{"compound": "Bi₃InS₆", "space_group": "R3m, #160", "system": "(0001) biaxial strain, ε = +1.5%", "method": "rVV10", "lowest zone-centre optic mode frequency (negative when imaginary) [cm⁻¹]": 19.87}
{"compound": "Zn6SnO8", "space_group": "Fm-3m", "method": "DFT-LDA", "orientationally averaged effective hole mass (harmonic average) [m_e]": 0.815}
{"compound": "YRu₂Ge₂", "space_group": "I4/mmm, #139", "method": "GGA-PBEsol", "electrical resistivity at 300 K [μΩ-cm]": 21.0}
{"compound": "ilmenite-type zinc metatitanate", "space_group": "R3̄, #148", "method": "WC", "calculated bandgap [eV]": 3.06, "experimental value": "band gap = 3.06 eV"}
{"compound": "silica", "space_group": "C222₁, #20", "method": "GW (G₀W₀@PBEsol)", "calculated bandgap [eV]": 8.70, "experimental value": "SiO2 (phase not stated): band gap = 9.0 eV (indirect)"}
{"compound": "Ag₂GeS₂Te", "space_group": "Cmc2₁, #36", "method": "PET-MAD-S 1.6 (machine-learned potential)", "average volume per atom [Å3/atom]": 25.3}
{"compound": "Zr3Ti3C4", "space_group": "C2", "method": "PET-OMAD-S (machine-learned potential)", "lowest zone-centre optic mode frequency (negative when imaginary) [cm⁻¹]": 159.6}
{"compound": "hexagonal diamond tin", "space_group": "P6₃/mmc, #194", "method": "BLYP", "average volume per atom [Å3/atom]": 39.6, "experimental value": "Sn (I41/amd): volume = 27.06 Å³/atom (298 K, diffraction)"}
{"compound": "Ag₅Sn₂", "space_group": "P4/mmm, #123", "method": "GGA-PBEsol", "remark": "without LO-TO splitting", "top zone-centre optical mode [cm⁻¹]": 160}
{"compound": "LuIr", "space_group": "P6₃/mmc, #194", "method": "GGA-PBEsol", "average volume per atom [Å3/atom]": 21.1, "experimental value": "LuIr (Pm-3m): volume = 18.46 Å³/atom (diffraction)"}
{"compound": "Ba2CdIn", "space_group": "Fm-3m", "method": "GGA-PBEsol", "N(E) within ~0.2 eV of EF [states/eV per atom]": 0.742, "mean Fermi speed [10⁵ m/s]": 4.865}
{"compound": "MgZr₃N", "space_group": "Pm3̄m, #221", "method": "r²SCAN", "average volume per atom [Å3/atom]": 18.5}
{"compound": "In3GaAs3Sb", "space_group": "Pm", "method": "r²SCAN+SOC", "average volume per atom [Å3/atom]": 28.6}
{"compound": "SnGe₂SiS₈", "space_group": "P4̄, #81", "system": "fixed SnGe₂SiSe₈ cell", "method": "r²SCAN", "calculated bandgap [eV]": 2.63}
{"compound": "MgTiAuCu", "space_group": "F4̄3m, #216", "method": "PET-MAD-S 1.6 (machine-learned potential)", "polycrystalline longitudinal elastic wave velocity vl [km/s]": 4.053, "polycrystalline shear wave velocity [km/s]": 1.903, "Debye characteristic temperature from elastic data [K]": 253.8}
{"compound": "NaBrCl₂", "space_group": "R3̄m, #166", "method": "r²SCAN", "remark": "doubtful: it relaxed to a cell whose proportions differ from the given one's by over 8%", "average volume per atom [Å3/atom]": 26.6}